AM05 gives Zr2SiGe3 (space group C2) (remark: doubtful: it includes the strain energy of another functional's geometry) a formation energy from the elements of -0.64 eV/atom.
PET-OMat-S (machine-learned potential) predicts that InRuGa intermetallic (space group #63) has a formation energy from the elements of -0.04 eV/atom.
PBEsol+D3(BJ) gives BaCaBi intermetallic (space group #129) a formation energy from the elements of -0.82 eV/atom.
MS2 gives Pd$_{3}$Ga$_{7}$ intermetallic (space group #229) (remark: doubtful: it includes the strain energy of another functional's geometry) a formation energy from the elements of -0.45 eV/atom.
GGA-PBEsol predicts that Ir$_{2}$PtAl$_{3}$ intermetallic (space group #65) has a formation energy from the elements of -0.92 eV/atom.
PET-OMat-S (machine-learned potential) predicts that RuAu$_{4}$Cu$_{3}$ intermetallic (space group #47) has a formation energy from the elements of 0.11 eV/atom.
GGA-PBEsol gives WPt$_{3}$ intermetallic (space group #194) a formation energy from the elements of -0.24 eV/atom.
GGA-PBEsol predicts that Ti$_{3}$MoAl$_{2}$ intermetallic (space group #123) has a formation energy from the elements of -0.35 eV/atom.
HSE predicts that InAl3N3Sb (space group Cm) has a formation energy from the elements of -0.63 eV/atom.
RPA@r2SCAN predicts that TaNiGa (space group F-43m) has a formation energy from the elements of -0.35 eV/atom.
MACE-MPA-0 (machine-learned potential) predicts that TiCuAl$_{2}$ intermetallic (space group #123) (remark: doubtful: it relaxed to a cell whose proportions differ from the given one's by over 8%) has a formation energy from the elements of -0.34 eV/atom.
GGA-PBEsol gives Ta$_{10}$Si$_{6}$C (space group #162) a formation energy from the elements of -0.68 eV/atom.
SevenNet-0 (machine-learned potential) predicts that CrRuCo4Al2 (space group R-3m) has a formation energy from the elements of -0.29 eV/atom.
MS2 predicts that CsCaSbCl6 (space group P312) (remark: doubtful: it includes the strain energy of another functional's geometry) has a formation energy from the elements of -1.78 eV/atom.
r²SCAN predicts that Ni2CoGe (space group F-43m) has a formation energy from the elements of -0.06 eV/atom.
r²SCAN predicts that Ba$_{2}$AuIn$_{7}$ intermetallic (space group #115) has a formation energy from the elements of -0.53 eV/atom.
revTPSS gives Ni$_{2}$GeSi (space group #26) (remark: doubtful: it includes the strain energy of another functional's geometry) a formation energy from the elements of -0.47 eV/atom.
MACE-MPA-0 (machine-learned potential) predicts that SrSnHf$_{2}$O$_{6}$ (strontium tin hafnium oxide) (space group #146) has a formation energy from the elements of -3.07 eV/atom.
HSE gives Be$_{8}$HfTa$_{3}$ intermetallic (space group #69) (remark: doubtful: it includes the strain energy of another functional's geometry) a formation energy from the elements of -0.24 eV/atom.
PBEsol+D3 predicts that NaSeO$_{2}$F (space group #11) (remark: doubtful: it includes the strain energy of another functional's geometry) has a formation energy from the elements of -1.53 eV/atom.
r²SCAN predicts that SrCaIr$_{3}$Rh intermetallic (space group #166) has a formation energy from the elements of -0.41 eV/atom.
MACE-MPA-0 (machine-learned potential) gives In$_{5}$Ga$_{2}$Sb$_{7}$ (indium gallium antimonide) (space group #160) a formation energy from the elements of -0.12 eV/atom.
r²SCAN gives InCo$_{5}$S$_{8}$ (indium cobalt sulfide) (space group #12) (remark: doubtful: it includes the strain energy of another functional's geometry) a formation energy from the elements of -0.45 eV/atom.
PET-MAD-S 1.6 (machine-learned potential) gives Pb$_{4}$SSe$_{2}$Te (space group #121) a formation energy from the elements of -0.40 eV/atom.
LDA gives SnSr$_{6}$SiNF (space group #216) (remark: doubtful: it includes the strain energy of another functional's geometry) a formation energy from the elements of -1.22 eV/atom.
HSE06+D3(BJ) gives LiCuBi2O2S2 (space group P-4m2) (remark: doubtful: it includes the strain energy of another functional's geometry) a formation energy from the elements of -1.06 eV/atom.
r²SCAN gives TaS2 (space group P-6m2) (remark: doubtful: it includes the strain energy of another functional's geometry) a formation energy from the elements of -1.22 eV/atom. Experimentally, TaS2 (P63/mmc) has a formation enthalpy of -354 kJ/mol (powder, Kubaschewski's thermochemical tables).
HSE predicts that SrPdF$_{6}$ (strontium palladium fluoride) (space group #166) has a formation energy from the elements of -2.42 eV/atom.
GGA-PBEsol predicts that ScTiPbN (scandium titanium lead nitride) (space group #164) (P$\bar{3}$m1 ordering, 17% unlike pairs) has a formation energy from the elements of -1.18 eV/atom.
r²SCAN gives NbCu$_{3}$ intermetallic (space group #225) a formation energy from the elements of 0.10 eV/atom.
LDA gives VW$_{3}$S$_{6}$Se$_{2}$ (space group #156) (remark: doubtful: it includes the strain energy of another functional's geometry) a formation energy from the elements of -0.89 eV/atom.
HSE gives Ru2Ni4CoCu (space group C222) a formation energy from the elements of 0.41 eV/atom.